r²SCAN+rVV10 gives Sn4O9P2 (#122) a volume of 17.5 Å³/atom. r2SCAN gives Rh5Ni15Sc3P6 (#160) a volume of 12.3 Å³/atom. PBE gives LiMgCd2 (I4/mmm) a volume of 20.3 Å³/atom. r2SCAN gives RuHfH3 (#63) a volume of 8.6 Å³/atom. r²SCAN+D4 gives SbTeI (R3m) a volume of 37.4 Å³/atom. In the lab, SbTeI (C2/m) shows a volume of 34.63 Å³/atom (diffraction). r2SCAN gives Zn4GaPS4 (I-4) a volume of 19.9 Å³/atom. vdW-DF-cx gives AuAlO2 (R-3m) a volume of 11.2 Å³/atom. r²SCAN+rVV10 predicts that Na6HS2F (#225) has a volume of 16.6 Å³/atom. r²SCAN+rVV10 predicts that Hg3O (#2) (spin-paired calculation) has a volume of 19.9 Å³/atom. r²SCAN+rVV10 predicts that ordered As2Te1.5S1.5 (#4) has a volume of 27.2 Å³/atom. PBEsol gives Al3BeIr4 (#229) a volume of 12.8 Å³/atom. r²SCAN+rVV10 predicts that BaSbSe2I (P212121) has a volume of 34.2 Å³/atom. r2SCAN gives ordered Ba0.5Sr0.5Hg2 (#191) a volume of 30.6 Å³/atom. r2SCAN gives Nb2MgCaO6 (#146) a volume of 11.9 Å³/atom. r2SCAN predicts that PtIrLu2 (#225) has a volume of 19.1 Å³/atom. r²SCAN+rVV10 predicts that NbTeI (#160) has a volume of 29.2 Å³/atom. r²SCAN+rVV10 predicts that TlRb2Po6 (#123) has a volume of 42.5 Å³/atom. r²SCAN+U+rVV10 predicts that MnCsBr3 (#194) has a volume of 32.1 Å³/atom. Measurements on it find a volume of 32.76 Å³/atom (diffraction). r2SCAN gives ordered Mg0.25Hg0.5Zn0.25S (#121) a volume of 23.4 Å³/atom. r2SCAN predicts that LiCl3 (Pnma) has a volume of 25.8 Å³/atom. HSE06 predicts that SnGaSr (#186) has a volume of 28.9 Å³/atom. When SnGaSr (P63/mmc) is measured, the volume is 27.91 Å³/atom (diffraction). r2SCAN predicts that TlCa3 (#225) has a volume of 32.6 Å³/atom. r2SCAN gives Tl2Li2SiO4 (#4) a volume of 15.7 Å³/atom. r2SCAN predicts that Cr2VC2 (#63) has a volume of 9.5 Å³/atom. Measurements on it find a volume of 9.27 Å³/atom (diffraction). r2SCAN gives Ga2In2Ra (#139) a volume of 27.1 Å³/atom. r2SCAN gives GdRhSnH2 (P63/mmc) a volume of 14.6 Å³/atom. r2SCAN predicts that Cs2SbI5 (#123) has a volume of 53.5 Å³/atom. r²SCAN+rVV10 predicts that SnLiTeI (#25) has a volume of 30.2 Å³/atom. r2SCAN gives VCrNaO6 (#143) a volume of 11.7 Å³/atom. r2SCAN predicts that LuInGa2O6 (Pna21) has a volume of 11.9 Å³/atom. r2SCAN predicts that VBe2N3 (#36) has a volume of 8.7 Å³/atom. r²SCAN+rVV10 predicts that AuNaTe (#62) has a volume of 27.4 Å³/atom. In experiments on AuNaTe (P63/mmc), the volume is 25.54 Å³/atom (diffraction).